Calculated properties

[PBE] Cd8S2Se3Te3 (space group #6) (remark: doubtful: the gap is so narrow that the bands may be crossed or inverted): calculated minimum direct band gap = 0.131 eV
[PBE0] willemite-II silicon nitride (space group #220), -1.5% biaxial strain in the (001) plane: calculated minimum direct band gap = 6.490 eV; vs expt.: unstrained Si3N4 (Fd-3m): band gap 5.05 eV
[HSE06+D4] rock-salt rubidium iodide (space group #225): calculated minimum direct band gap = 4.752 eV; vs expt.: band gap 6.1 eV (rocksalt)
[HSE06@PBE] Te2MoO9 (space group P-3m1), at 3 GPa: calculated minimum direct band gap = 2.561 eV
[LDA] Zn3S2Se (space group #119): calculated minimum direct band gap = 1.680 eV
[RPBE] Al3PAs2 (space group #156): calculated minimum direct band gap = 2.214 eV
[PBE] zinc-blende gallium nitride (space group #216): calculated minimum direct band gap = 1.446 eV; vs expt.: band gap 3.3 eV (zincblende, 0 K)
[GLLB-SC] W2Mo2S7Se, free-standing 2D crystal, +1% biaxial strain in its plane: calculated minimum direct band gap = 2.097 eV
[RPBE] tin telluride, free-standing 2D crystal, +1.5% uniaxial strain in its plane, at right angles to a shortest lattice vector, other dimensions held (remark: doubtful: the k-points may have missed a band edge, or a crossing of bands): calculated minimum direct band gap = 0.765 eV
[PBEsol] CdMg4Se5 (space group #119): calculated minimum direct band gap = 1.943 eV
[r2SCAN+D3(BJ)] Mo3WS8 (space group #44), -1% biaxial strain in the (010) plane: calculated minimum direct band gap = 1.667 eV
[HSEsol] rhombohedral BiAlO3 (space group #161), +2.4% uniaxial strain along [0001]: calculated minimum direct band gap = 4.255 eV
[PW91] Cd3ZnTe4 (space group #8), -3% biaxial strain in the (001) plane: calculated minimum direct band gap = 0.660 eV
[HSE06@PBE] MgZn2S3 (space group Pmn21): calculated minimum direct band gap = 3.634 eV
[RPBE] PbAl2TiO6 (space group #121): calculated minimum direct band gap = 1.535 eV
[HSE06@PBE] Bi5AsSe4Te5 (space group #156): calculated minimum direct band gap = 0.398 eV